First-principles data

Q: What does SevenNet-l3i5 (machine-learned potential) give for ScAl3N4 [P3m1] (-2% (0001) biaxial strain)?
A: The ΔE vs. the undeformed cell is 10.32 meV/atom and the mean in-plane stress σ∥ (positive = tensile) is -7.328 GPa.

Q: What does LDA give for Cs2LiBiCl6 [Fm-3m]?
A: The computed energy gap is 3.42 eV.

Q: What does HSE06+D3(BJ) give for Hf2PtS4Se2 [P3m1]?
A: The computed energy gap is 0.79 eV.

Task: estimate the HSE06 result for rock-salt quicklime [Fm-3m] (+1.5% [110] uniaxial strain).
Answer: computed energy gap 5.21 eV
As measured, unstrained CaO (Fm-3m) has a band gap of 6.9 eV (direct, from optical data).

Q: What does PET-OMat-S (machine-learned potential) give for TiTa3Nb2N6 [R32]?
A: The lowest zone-centre optic mode frequency (negative when imaginary) is 160.4 cm^-1.

Task: estimate the r2SCAN0 result for LiBa4AgC2O10 [I-42m].
Answer: computed minimum vertical band gap 4.434 eV

Task: estimate the LDA result for Ga2Al2N3As [P3m1] (under biaxial strain of +3% in the (0001) plane, other dimensions fixed).
Answer: N(E) within ~0.2 eV of EF 0.094 states/eV per atom

Task: estimate the PBEsol result for Au2AgZn [P4/mmm] (remark: doubtful).
Answer: average Fermi velocity 10.91 10⁵ m/s

Task: estimate the HSE06 result for Mg2HgZnTe4 [Pmm2].
Answer: computed energy gap 1.80 eV

Q: What does r²SCAN give for Sc3AlN4 [C2/m] (under biaxial strain of +1.5% in the (001) plane, other dimensions fixed)?
A: The mean nearest-neighbor separation is 2.184 Å, the distance from nitrogen to the closest atom in its first coordination shell is 2.163 Å and the distance from N to its farthest first-shell neighbor is 2.290 Å.

Task: estimate the GAM result for Ta2O5 (tantala) [Pmmn] (+3% [010] uniaxial strain).
Answer: mean atomic volume 14.4 Å3/atom
In the lab, unstrained Ta2O5 (Pmmm) shows a volume of 12.73 Å³/atom (diffraction).

Q: What does N12-SX give for RbPtO6I [P312] (-1.6% (11-20) biaxial strain)?
A: The computed energy gap is 3.94 eV.

Q: What does r2SCAN+rVV10 give for Hf2VMo2 [R-3m] (+2.4% [11-20] uniaxial strain)?
A: The computed energy gap is 0.00 eV.

Task: estimate the HSE06 result for TiPTe [Immm].
Answer: computed energy gap 0.00 eV

Q: What does ωB97X give for CsCdAs [C2/m]?
A: The computed energy gap is 4.77 eV.

Task: estimate the PBEsol result for ScZnGaSi [Pmmm].
Answer: mean atomic volume 15.7 Å3/atom